Computed values

Formula & Symmetry & Case & Functional & Remark & Result & lab value \\
\hline
SnGeSi$_{10}$ & Cm & (100) biaxial strain, ε$_{∥}$ = -3%, ε$_{⊥}$ = 0 & GLLB-SC & - & directionally averaged hole effective mass (harmonic mean) 0.229 m0 & - \\
Ga$_{2}$PAs & Pmn2$_{1}$ & (001) plane strained biaxially by -1% & DFT-PBEsol & doubtful & average ε$_{∞}$ 11.93; long-wavelength refractive index n$_{∞}$ averaged over polarisation directions 3.454 & - \\
Ga$_{4}$PAs$_{3}$ & I$\bar{4}$2m & - & PBE0 & - & theoretical band gap E$_{g}$ 1.82 eV & Ga4PAs3 (alloy, F-43m): band gap = 1.72 eV (film, photoluminescence) \\
CdPb$_{5}$S$_{6}$ & Cmm2 & - & vdW-DF-cx & - & theoretical minimum direct energy gap 0.606 eV & - \\
Hf$_{2}$P & P$\bar{6}$2m & (0001) biaxial strain, ε$_{∥}$ = +3%, ε$_{⊥}$ = 0 & DFT-PBEsol & - & theoretical band gap E$_{g}$ 0.00 eV & - \\
HfTiO4 & Pmn21 & at 20 GPa & DFT-PBE & - & unit-cell parameter a 3.058 Å; lattice constant b 9.330 Å; unit-cell parameter c 4.499 Å; density ρ 7.514 g/cm³; average nearest-neighbour interatomic distance 1.954 Å; shortest Hf–neighbor distance in the first coordination shell 2.029 Å & HfTiO4 (Pbcn) at ambient pressure: density = 7.21 g/cm³ \\
HfVSe$_{4}$ & P2/m & - & DFT (r2SCAN) & - & density of electronic states g(E) within roughly 0.2 eV on either side of the Fermi level 0.347 states/eV per atom; near-E$_{F}$ spin polarization 63.85 %; largest on-site spin moment 1.411 Bohr magnetons & - \\
antimony trifluoride (SbF$_{3}$) & Pm$\bar{3}$m & - & DFT (LDA) & doubtful; without LO-TO splitting & highest phonon wavenumber at q = 0 (without LO–TO splitting) 155 cm^-1 & - \\